With GFN1-xTB (tight binding), we obtain for rock-salt TiC (uniaxial strain ∥ [001]: -0.75%) a volume of 9.8 Å3/atom. In experiments on unstrained TiC (Fm-3m), the volume is 10.13 Å³/atom (diffraction).